With r2SCAN, we obtain for cubic LiNi₃ (space group Pm3̄m) a largest local moment of 0.62 μB, a saturation magnetization of 0.45 T, a magnitude of the spin polarisation of the Fermi-level density of states of 63 % and a ferromagnetic stabilization energy relative to the lowest competing magnetic order of 48 meV per magnetic atom.
With r2SCAN, we obtain for the (10-11) surface of KYTe2 (space group R-3m) a surface energy σ of 0.44 J/m2.
With r2SCAN+U, with HSE06's ε∞, we obtain for double perovskite Ba₂NiWO₆ an ω_max(Γ) with LO–TO splitting of 814 1/cm and a negative-permittivity bandwidth in the 30–330 cm⁻¹ range of 46 1/cm.
With r2SCAN, we obtain for open-framework Si (Si24) a cell volume per atom of 21.7 Å^3/atom. Measurements on Si (Fd-3m) find a volume of 20.02 Å³/atom (diffraction).